Simulation summary

Q: What does PBE0 give for zinc-blende ZnSe in F-43m?
A: The theoretical Eg (direct) is 2.97 eV.
When it is measured, the band gap is 2.8 eV (bulk).

Task: estimate the rev-vdW-DF2 result for rock-salt TaC.
Answer: length of lattice vector a 4.462 Å
Measurements on it find a = 4.455 Å (face-centred cubic).

Q: What does r2SCAN+D3 give for 3C-SiC in F-43m?
A: The length of lattice vector a is 4.342 Å.
As measured, it has a = 4.36 Å (3C, 300 K).

Task: estimate the BEEF-vdW result for BiRbGeS4 in P21/c, no. 14.
Answer: atomic volume 29.9 Å³ per atom
In the lab, it shows a volume of 27.41 Å³/atom (153 K, diffraction).

Q: What does BLYP give for CrNaSi2O6 in C2/c, no. 15?
A: The spin moment of chromium is 2.37 μB.
When it is measured, the ordered moment is 2.3 μB (for Cr).

Task: estimate the G0W0 from r2SCAN+U result for rutile-type MnF2 (based on the r²SCAN + U crystal structure).
Answer: theoretical Eg (direct) 6.55 eV
When it is measured, the band gap is 9.0 eV (rutile).

Task: estimate the PBE0 result for L21 SnTiCo2.
Answer: total magnetic moment per atom 0.50 μ_B/atom
As measured, it has a saturation moment per atom of 0.472 μB (Heusler, L2_1).

Q: What does HSE06+D3 give for β-HfB2O5?
A: The enthalpy of formation is -2.98 eV per atom.

Q: What does r²SCAN give for ilmenite-type TiCoO3?
A: The spin moment of cobalt is 2.53 μB.
In experiments on TiCoO3 (R-3), the ordered moment is 3.08 μB (ilmenite, for Co, 1.5 K, neutron powder diffraction).

Q: What does LDA give for YCsTe3O8 in R-3, no. 148?
A: The enthalpy of formation is -1.97 eV per atom.

Task: estimate the revPBE+D3 result for GaZrPd2 in Fm-3m, no. 225.
Answer: atomic volume 15.9 Å³ per atom

Q: What does vdW-DF3-opt2 give for alpha-Bi2Se3?
A: The length of lattice vector a is 4.167 Å and the lattice parameter c is 28.677 Å.
Experimentally, it has a = 4.138 Å.

Q: What does revTPSS give for Cr3B4 in Immm, no. 71?
A: The enthalpy of formation is -0.51 eV per atom.
In experiments on Cr3B4 (Immm), the formation enthalpy is -281.2 kJ/mol (orthorhombic, 298 K).

Task: estimate the PBE+D3 result for SnGa4Ba4Se12 in P-421c, no. 114.
Answer: length of lattice vector a 13.651 Å and lattice parameter c 6.446 Å
In the lab, it shows a = 13.607, c = 6.51 Å (tetragonal).

Q: What does HSEsol give for FeDyO3 in Pnma, no. 62 (remark: 4f levels left out)?
A: The theoretical Eg (direct) is 3.52 eV.
Experimentally, FeDyO3 (Pnma) has a band gap of 2.1 eV (nanostructure).

Q: What does PBE0 give for CoGa3 in P42/mnm?
A: The enthalpy of formation is -0.14 eV per atom.
Experimentally, it has a formation enthalpy of -117.6 kJ/mol (powder, 298 K, direct synthesis calorimetry).